- Ba2Ga3PdSn4 [P-4m2, No. 115]: r2SCAN meta-GGA V/N 26.4 Å³/atom
- Ag4S2F3 [C2/c]: r2SCAN meta-GGA V/N 16.0 Å³/atom
- Au2InSc3 [P-3m1, No. 164]: r2SCAN meta-GGA V/N 20.2 Å³/atom
- Ag3AuLa4 [P4/mmm, No. 123]: r2SCAN meta-GGA V/N 27.6 Å³/atom
- AlFeSi2 [Cmcm, No. 63]: r2SCAN meta-GGA V/N 12.8 Å³/atom
- Ba2GaS5Sn [Cmc21, No. 36]: r²SCAN+rVV10 V/N 25.6 Å³/atom
- OY6 [Pnma, No. 62]: r2SCAN meta-GGA V/N 27.9 Å³/atom
- Mo2Se2Te4V [P3m1, No. 156]: r²SCAN+rVV10 V/N 24.7 Å³/atom
- α-FeMoO4 [C2/m, No. 12]: r²SCAN+U V/N 12.9 Å³/atom
- P5Re2 [P-1, No. 2]: r2SCAN meta-GGA V/N 15.7 Å³/atom; vs measured: volume = 15.53 Å³/atom (diffraction)
- BiCNY3 [P-3m1, No. 164]: r2SCAN meta-GGA V/N 20.0 Å³/atom
- NaCl-type HRu: r2SCAN meta-GGA V/N 7.8 Å³/atom
- C4H6N4O4 [P-1, No. 2]: r²SCAN+rVV10 V/N 9.3 Å³/atom; vs measured: volume = 9.98 Å³/atom (293 K, diffraction)
- AcCe5N6 [C2/m, No. 12]: r2SCAN meta-GGA V/N 17.1 Å³/atom
- Cl3Ge2I [C2/m, No. 12]: r²SCAN+rVV10 V/N 30.0 Å³/atom
- SSc2 [P63mc, No. 186]: r2SCAN meta-GGA V/N 20.7 Å³/atom
- Ga5PtZr [P4/mmm, No. 123]: r2SCAN meta-GGA V/N 17.3 Å³/atom
- CsGaS3Sr [Cmcm, No. 63]: r²SCAN+rVV10 V/N 30.1 Å³/atom
- Ni4Sc3Si4 [Immm, No. 71]: r2SCAN meta-GGA V/N 14.1 Å³/atom
- AmO6Ra2U [C2/m, No. 12]: r²SCAN+U V/N 17.7 Å³/atom
- As4CuLa2Pt3 [P-4m2, No. 115]: r2SCAN meta-GGA V/N 19.6 Å³/atom
- AsCaPd2Si [I4mm, No. 107]: r2SCAN meta-GGA V/N 18.0 Å³/atom
- HfLi2Pb3S6 [C2/m, No. 12]: r2SCAN meta-GGA V/N 22.6 Å³/atom
- Mg2Sn2Sr [I4/mmm, No. 139]: r2SCAN meta-GGA V/N 28.2 Å³/atom